r2SCAN run on GeSi5N8 in Pm, -1% biaxial strain in the (010) plane finished: hole effective mass (harmonic mean over directions) = 1.033 mₑ, energy relative to the unstrained structure = 4.021 meV per atom, average of the two in-plane principal stresses (tension taken as positive) = -5.744 GPa
PBE run on AlGaN₂ in P3m1, #156, -0.8% isotropic strain within the (0001) plane finished: V/N = 11 Å³/atom
r2SCAN run on potassium iodide (KI), freestanding sheet, at the lattice parameters of TlI finished: EA = 1.2 eV
PET-OMAD-S (machine-learned potential) run on O₈SiSn₃ in C2/m, #12 finished: V/N = 11 Å³/atom
PBEsol run on Be₂C₂TaV in P6̄m2, #187, +0.75% isotropic strain within the (101̄0) plane finished: lattice parameter c = 6.309 angstrom, crystal density = 8.771 g/cm³, mean nearest-neighbor separation = 1.963 angstrom, shortest V–X distance (X in the first shell) = 2.298 angstrom, longest V–X distance (X = first-shell neighbor) = 2.382 angstrom, ε⊥ (normal to the (101̄0) plane) = -0.462 %
SevenNet-l3i5 (machine-learned potential) run on HfO₆Sr₂Ti in Pmm2, #25, under +3.6% shear between [001] and [010] finished: energy relative to the unstrained structure = 3.884 meV per atom, shear stress σs = 2.598 GPa
B3LYP run on strontium titanium trioxide (SrTiO₃) in P6₃/mmc, #194 finished: calculated band gap Eg = 3.5 eV [experiment: SrTiO3 (cubic perovskite): band gap 3.3 eV (stated as direct at zone centre)]
r2SCAN run on gadolinium oxytelluride (Gd₂O₂Te) in I4/mmm, #139 finished: V/N = 20 Å³/atom [experiment: volume 19.67 Å³/atom (diffraction)]
PBE run on lutetium orthotantalate (LuTaO₄) in P2₁, #4 finished: E_f = -3.2 eV/atom
HSE06@PBE run on Ca4P2O in I4/mmm, +2.25% biaxial strain in the (110) plane finished: calculated band gap Eg = 2.3 eV
PBEsol run on CaMnS₂ in R3m, #160 (remark: not the ground state) finished: magnetic moment = 1.2 μ_B/atom
PBEsol run on ThCr2Si2-type As₂BaPd₂ in I4/mmm, #139 (remark: doubtful) finished: longest As–X distance (X = first-shell neighbor) = 2.726 angstrom
GLLB-SC run on C₆Si₅Sn in P3m1, #156, -2.4% isotropic strain within the (0001) plane finished: electron effective mass m* = 0.61 mₑ
PBEsol run on C₇GeSn₂ in Imm2, #44 finished: E_f = 1.0 eV/atom
HSE06@PBE run on Mo₃S₅Te, freestanding sheet, +2% equibiaxial in-plane strain finished: calculated direct band gap = 1.908 eV
PBEsol run on TaNb3CO3 in R3m finished: density of states within about 0.2 eV of the Fermi energy = 0.442 states/eV per atom
HSE06@PBE run on alpha-cristobalite silicon(IV) oxide finished: calculated band gap Eg = 7.4 eV [experiment: SiO2 (α-quartz, P3121): band gap 8.9 eV]
r2SCAN run on hcp elemental manganese finished: lowest zone-center optical phonon frequency (negative if imaginary) = -107.4 cm-1
GFN1-xTB (tight binding) run on Ga3AlP4 in Pmm2, +1.12% shear strain between [100] and [010] finished: energy relative to the unstrained structure = 0.225 meV per atom, shear stress σs = 0.294 GPa
LDA run on NbSi₄Ta₃ in Pmm2, #25 finished: density of states within about 0.2 eV of the Fermi energy = 0.356 states/eV per atom
PBEsol run on wurtzite zinc monosulfide in P6₃mc, #186 finished: crystal density = 4.199 g/cm³, mean nearest-neighbor separation = 2.321 angstrom, lattice constant a = 3.785 angstrom, lattice parameter c = 6.212 angstrom, avg. NN distance at the S site (4 neighbors) = 2.322 angstrom [experiment: density 4.09 g/cm³ (wurtzite 2H, X-ray density), a = 3.823, c = 6.256 Å (2H wurtzite, pure end member of linear composition fit)]
LDA run on C₃Si₃Sn₂Zr₂ in R3m, #160 finished: E_f = 0.2 eV/atom
LDA run on BHfN2Cl in I-4m2 finished: polycrystalline shear modulus in the Voigt-Reuss-Hill approximation = 33.25 GPa, VRH Young's modulus = 93.24 GPa, C11 = 191.5 GPa, C12 = 154.9 GPa, C13 = 107.3 GPa
PBE run on stannic sulfide (SnS₂) in Pa3̄, #205 (remark: doubtful) finished: polycrystalline shear modulus in the Voigt-Reuss-Hill approximation = 21.01 GPa, VRH Young's modulus = 57.42 GPa, C11 = 89.20 GPa, C12 = 63.16 GPa, C44 = 28.94 GPa, Hill-averaged Poisson ratio = 0.367
PBE run on vanadium(IV) oxide (VO₂) in I4/mmm, #139 finished: bulk elastic modulus = 80 GPa [experiment: VO2 (monoclinic M1, P21/c): bulk modulus 213 GPa (300 K, high-pressure powder XRD)]
PBEsol run on B2 AlNi in Pm3̄m, #221, +4.5% isotropic strain within the (111) plane finished: V/N = 13 Å³/atom [experiment: unstrained AlNi (Pm-3m): volume 11.96 Å³/atom (diffraction)]
PET-OMAD-S (machine-learned potential) run on HfNb in R3̄m, #166 finished: V/N = 20 Å³/atom
r²SCAN+rVV10 run on HfSeTe in P-6m2 (remark: doubtful: it includes the strain energy of another functional's geometry) finished: E_f = -1.1 eV/atom
r2SCAN run on Ag4NiO3 in C2/c finished: magnetic moment = 0.0 μ_B/atom
PET-OMat-S (machine-learned potential) run on rhombohedral AgBiSe2 in R-3m, +1.6% biaxial strain in the (10-10) plane, other dimensions held finished: energy relative to the unstrained structure = 4.451 meV per atom, average of the two in-plane principal stresses (tension taken as positive) = 1.714 GPa
PBEsol run on MnMoP₂ in P3̄m1, #164 finished: magnetic moment = 0.4 μ_B/atom
PBE run on La₄O₁₂Zr₃ in R3̄, #148, -1.6% isotropic strain within the (101̄0) plane (remark: doubtful) finished: hole effective mass (harmonic mean over directions) = 1.160 mₑ